Calculated properties

Al(CH3O)(CH3)2 on Al-terminated Al3Ta(110) by optB88-vdW//rev-vdW-DF2 (remark: the same calculation in rev-vdW-DF2 missed its lab check on binding energies) => harmonic free energy of adsorption at 10 Pa (200 °C) -0.52 eV, harmonic free energy of adsorption at 10 Pa (300 °C) -0.22 eV, harmonic free energy of adsorption at 10 Pa (400 °C) 0.07 eV
gas-phase dissociative ionization e⁻ + SiEtCl → SiCl + C2H5⁺ + 2 e⁻ by CCSD(T)//ωB97X-D3(BJ) (remark: not checked against measurements) => thermochemical threshold energy at 0 K 11.05 eV
In-As bond breaking by HF(aq) in InAs modeled as an InCl2(H2O)-AsH2 cluster, pathway with the entering group first bound to the metal, at 1 M etchant with 3 more explicit waters by r2SCAN-D4/SMD//B3LYP-D4 (remark: this method missed its lab check; includes the metal's uptake of water; the metal may hold too few waters) => Gibbs energy of the reactant complex relative to the separated reactants (25 °C) 10.2 kJ/mol, Gibbs energy of the first transition state relative to the separated reactants (In-F forms and H transfer, 25 °C) 21.0 kJ/mol, Gibbs energy of the first intermediate relative to the separated reactants (with the bond whole and a new group other than water on the metal, 25 °C) 7.9 kJ/mol, Gibbs energy of the second transition state relative to the separated reactants (H transfer, 25 °C) 55.7 kJ/mol, Gibbs energy of the second intermediate relative to the separated reactants (with the bond whole and a new group other than water on the metal, 25 °C) 15.6 kJ/mol, Gibbs energy of the product complex relative to the separated reactants (25 °C) 24.0 kJ/mol
pristine TiN(100), ordered monolayer of the amine C8H19N (R-NH2 → RNH2*, R = octyl), packing density 3.74 molecules/nm², 1 per supercell by BEEF-vdW on rev-vdW-DF2 geometries (remark: this kind of calculation missed its lab check; such changes were mostly too negative) => change in work function on coating -1.17 eV
isolated neutral Cl–Lu atom pair, lowest electronic state found, positive when Lu carries the partial positive charge by scalar-relativistic r2SCAN => dipole moment (0.3 Å apart) 3.79 D, dipole moment (0.35 Å apart) 0.40 D, dipole moment (0.4 Å apart) -1.39 D, dipole moment (0.45 Å apart) -2.37 D, dipole moment (0.5 Å apart) 1.26 D, dipole moment (0.6 Å apart) 1.74 D
reaction Co(Me-amd)2* + O* → Co(CH3NC(CH3)NCH2)(Me-amd)* + OH* on Co(0001), Me-amd: N,N'-dimethylacetamidinate by harmonic transition-state theory on rev-vdW-DF2 (remark: this method missed its lab check on barriers) => log10 of the forward rate constant in s⁻¹ (200 °C, per site at unit coverages) 2.7, log10 of the forward rate constant in s⁻¹ (300 °C, per site at unit coverages) 4.6, log10 of the forward rate constant in s⁻¹ (400 °C, per site at unit coverages) 5.9, log10 of the backward rate constant in s⁻¹ (300 °C, per site at unit coverages) 6.4
amorphous In-Ga-Zn oxide (In:Ga:Zn = 5:1:6), O atom (neighbours Ga at 1.85 Å (which has 4 O), Zn at 2.03 Å (4 O), In at 2.13 Å (5 O); 3.26 Å from the defect) at an O vacancy (charge +2; the missing O was bonded to 3 In; nearest metals In at 2.3 Å, In at 2.5 Å, In at 3.0 Å, In at 3.2 Å and In at 3.3 Å) by LAK with a full core hole on r2SCAN geometries (remark: such values missed their lab check; a learned potential made the glass; includes a lasting rearrangement of the glass) => shift of the onset of the O K-edge absorption (relative to the same atom without the defect) -0.59 eV, shift of the centroid of the O K-edge absorption (relative to the same atom without the defect) 0.19 eV
InGaZnO4 in a low-density amorphous state at 5.24 g/cm³, O atom (bonded to 2 In and 1 Ga; to 3 In and 1 Ga without the defect; 3.06 Å from the defect) at an O vacancy (charge 0; the missing O was bonded to 2 In and 1 Ga; nearest metals In at 1.7 Å, In at 1.8 Å, Ga at 2.2 Å, Ga at 2.9 Å and In at 3.4 Å) by HSE06 on r2SCAN geometries (remark: such values missed their lab check; a learned potential made the glass) => quadrupole coupling C_Q of ¹⁷O 5.26 MHz
gaseous GeH3(tBu), name: (tert-butyl)germane by ωB97M-V//ωB97X-D3(BJ) => C 2p share of the orbital emptied by vertical ionization 48 %, H 1s share of the orbital emptied by vertical ionization 25 %, Ge 4p share of the orbital emptied by vertical ionization 23 %, root-mean-square radius of the orbital emptied by vertical ionization 1.9 Å
gas-phase reaction Si(CH3)3(OCH3) + C6H5OH → Si(CH3)3(OC6H5) + CH3OH, second reactant: a molecular model of a phenolic hydroxyl; surface modeled: an oxidised carbon mask, or a resist by ωB97M-V//ωB97X-D3(BJ) => Eckart tunneling factor at the highest transition state (100 °C) 1, Eckart tunneling factor at the highest transition state (200 °C) 1, Eckart tunneling factor at the highest transition state (300 °C) 1, Eckart tunneling factor at the highest transition state (400 °C) 1
monoclinic hafnium(IV) oxide, B_i center, net spin moment: 1 μB for charge +2, 0 μB for charge +1, metastable defect configuration for charge +1 by HISS (remark: one charge is never the lowest (negative U); the host also self-traps holes; such values missed their lab check) => emission width at 0 K (hole capture at charge +1) 0.63 eV
one sodium atom on an unsupported 1T-SnS2 monolayer with two sulfur vacancies, one on each side, at the closest possible distance by r2SCAN+rVV10 (remark: not checked against measurements) => barrier to pass through the sheet from where it lands 1.48 eV
gaseous WF2Cl4⁻, doublet, anion of: tetrachlorodifluorotungsten by ωB97X-D3(BJ) => W-F distance (center to ligand) 1.849 Å, W-Cl distance (center to ligand) 2.349 Å, smallest Cl-W-Cl angle 90 degrees, largest Cl-W-Cl angle 180 degrees, Cl-W-F angle 90 degrees, F-W-F angle 180 degrees
bare Ru(0001), reaction Hf(NMe2)4 → Hf(NMe2)3* + NMe2* (Hf(NMe2)4 = tetrakis(dimethylamido)hafnium) at a full inhibitor layer of aniline (bound by aniline → C6H6N* + ½ H2; 1.9 per nm²), 1.57 nm² cell by optB88-vdW//r2SCAN+rVV10 (remark: not checked against measurements) => reaction energy (from the separated reactants to the adsorbed products) -1.24 eV
a shorted capacitor of wurtzite Al0.67Sc0.33N (0001) between Ta-ended TaC(111) electrodes, 8 cation planes thick, ordered alloy with zigzag chains of the rarer cation, rock-salt TaC strained to fit the film, abrupt single-domain model by RPBE on r2SCAN+rVV10 geometries (remark: the same calculation in r2SCAN+rVV10 missed its lab check; carriers spilled into the film in r2SCAN+rVV10, so barriers and fields reflect a pinned band edge, not the interface; includes any change in the interface's bonding) => change in the electron barrier on polarization switching (pointing away from the electrode minus toward it) 1.13 eV
elemental silicon, Tl_Si center, minimum-energy configuration at every charge state by DD-r2SCAN => relaxation volume (charge -1, Fermi level at the valence band top) 12.0 Å³, relaxation volume (charge -1, Fermi level at the conduction band bottom) 14.7 Å³, slope of the formation energy with tensile biaxial strain in the (001) plane (charge -1, Fermi level at the valence band top) -94 meV/%, slope of the formation energy with tensile strain under uniaxial stress along [110] (charge -1, Fermi level at the valence band top) -44 meV/%
ruthenium monoaluminide (Pm-3m), vacancy-assisted Sn migration, on the Ru sublattice, in a pair with one Ru vacancy by RPBE on r2SCAN geometries (remark: not checked against measurements; may not be converged with the cell's size) => solute-vacancy binding energy (positive if they attract) 0.22 eV
MoO2(NH3)*-to-MoO(NH2)(OH)* conversion on Mo/N-terminated beta-Mo2N(001) by optB88-vdW//rev-vdW-DF2 (remark: the same calculation in rev-vdW-DF2 missed its lab check) => activation barrier from the adsorbed reactant 1.13 eV
gaseous IrCp(C2H4)(CO), name: carbonyl(cyclopentadienyl)(ethylene)iridium by binary-encounter-Bethe (BEB) theory on Hartree-Fock orbitals with an ωB97M-V threshold (remark: not checked against measurements; Hartree-Fock's electronic state may differ from DFT's) => total electron-impact ionization cross section at 8 eV 0.0942 Å², total electron-impact ionization cross section at 10 eV 0.630 Å², total electron-impact ionization cross section at 12 eV 1.75 Å², total electron-impact ionization cross section at 15 eV 4.00 Å², total electron-impact ionization cross section at 20 eV 8.60 Å², total electron-impact ionization cross section at 30 eV 16.0 Å²
monoclinic gallium sesquioxide, interstitial Ni (Ni_i) diffusion, path: the lowest for long-range travel along one line, charge +1 by DFT (r2SCAN) (remark: a rival form or path lies close; the supercell may bias an open shell's anisotropy; not checked against measurements) => migration barrier at a hydrostatic volume change of -1.5% 0.076 eV, migration barrier at a hydrostatic volume change of +1.5% 0.091 eV, migration barrier at -2% biaxial strain in the (001) plane 0.065 eV, migration barrier at +2% biaxial strain in the (001) plane 0.081 eV, migration barrier at -1% strain under uniaxial stress along [100] 0.088 eV, migration barrier at +1% strain under uniaxial stress along [100] 0.080 eV
gas-phase reaction of RhCl(CO)2 with SiH4 giving the oxidative-addition product RhH(SiH3)Cl(CO)2 by transition-state theory with Eckart tunneling on PW6B95-D3(BJ)//ωB97X-D3(BJ) (remark: the same calculation in ωB97M-V missed its lab check on rates; in ωB97M-V at 300 °C it's limited by collisions, so only an upper bound; a lower saddle may exist; overstated, as the saddle lies below the reactants; may be far slower at low pressure) => log10 of the rate constant in cm³ molecule⁻¹ s⁻¹ (100 °C, high-pressure limit) -9.4, log10 of the rate constant in cm³ molecule⁻¹ s⁻¹ (200 °C, high-pressure limit) -9.3, log10 of the rate constant in cm³ molecule⁻¹ s⁻¹ (300 °C, high-pressure limit) -9.3, log10 of the rate constant in cm³ molecule⁻¹ s⁻¹ (400 °C, high-pressure limit) -9.5
wurtzite AlN (P63mc), interstitial O, charge -2 by DFT (r2SCAN) (remark: such values missed their lab check) => initial-state N 1s binding-energy shift from the perfect crystal (mean over 3 atoms 2.3 Å from the defect's centre) -1.61 eV, initial-state N 1s binding-energy shift from the perfect crystal (mean over 3 atoms 2.4 Å from the defect's centre) -1.68 eV
gaseous Ta(OMe)2⁺, triplet, cation of: dimethoxotantalum by r2SCAN-D4//ωB97X-D3(BJ) (remark: the singlet is spin-contaminated, so the true gap may differ much; a ground state's spin is unsure) => electronic energy of the singlet relative to the triplet 0.02 eV
complex of a Ga vacancy and added H near the a-SiO2/a-InGaZnO4 heterointerface, a-InGaZnO4 side of interface 1, d = 2.6 Å by hybrid DFT (HSE06) (remark: one site in one model; this method missed its lab check) => isotropic O-17 hyperfine coupling of the atom with the most spin (charge state -1) -46.7 MHz
tungsten monocarbide (P-6m2), bound O–vacancy pair, with the vacancy on the W site, by r2SCAN+rVV10 on rescaled r2SCAN geometries (remark: not checked against measurements) => log10 of the vacancies per host atom needed to trap half of the O (100 °C) -60.9, log10 of the vacancies per host atom needed to trap half of the O (400 °C) -34.4, log10 of the vacancies per host atom needed to trap half of the O (800 °C) -22.2
the reaction BH2OH* → BH2* + OH* on Mo(110) by rev-vdW-DF2 (remark: this method missed its lab check) => activation barrier from the adsorbed reactant 0.72 eV, energy of the transition state relative to the gas-phase reactant -1.46 eV
gas-phase electron-impact dissociative ionization Ni(CO)3(NH3) + e⁻ → CO⁺ + Ni(CO)2(NH3) + 2e⁻ by B2GP-PLYP-D3(BJ)//ωB97X-D3(BJ) (remark: not checked against measurements) => thermochemical threshold energy at 0 K 15.57 eV
HfCu2P2 (P-3m1) by DFT (r2SCAN) => lattice constant a 3.781 Å, lattice constant c 6.133 Å; vs expt.: a = 3.799, c = 6.16 Å (powder)
the aqueous oxidation of the Si-Si bond of Si(SiH3)F2-SiH3 (a cluster model of silicon) by H2O2, 3 further explicit waters, etchant at 1 mol/L, multistep oxidation by LC-ωPBE-D3(BJ)/SMD//B3LYP-D4 (remark: this method missed its lab check) => Gibbs energy barrier at 25 °C (largest rise from the reactants or any minimum reached first) 79.6 kJ/mol, log10 of the Eyring rate per bond in s⁻¹ (25 °C, 1 mol/L of etchant) -1.1
substitutional Cu on the W site in amorphous W2N, average over sites by RPBE on r2SCAN geometries (remark: not checked against measurements; a learned potential made the glass; sites were chosen for an easy hop of the host's atom) => binding energy to a neighbouring W vacancy (positive if they attract) -0.10 eV
an extra Mo atom in amorphous silicon oxycarbide with 9% C and no H, charge +3, Fermi level at mid-gap, mean over cells' lowest sites by DFT (r2SCAN) (remark: not checked against measurements; the glass is a bond-switching model) => solution energy (against bulk Mo) 7.79 eV, solution energy (against a free Mo atom) 2.18 eV
Pca2₁ ZrO2 with 12.5% La on cation sites and compensating vacancies on 3.12% of O sites, dopants filling adjacent cation planes perpendicular to the b axis in turn, uniform P → −P switching, O through the cation planes via Pbcm, unstressed Zr28La4O62 cell by DFT (PBEsol) (remark: not checked against measurements; includes an atom's hop to another site) => switching barrier 117.9 meV per formula unit, energy of the reversed state relative to the start, with the dopants left in place 16.4 meV per formula unit, spontaneous polarization (half the charge switched along c) 67.7 μC/cm²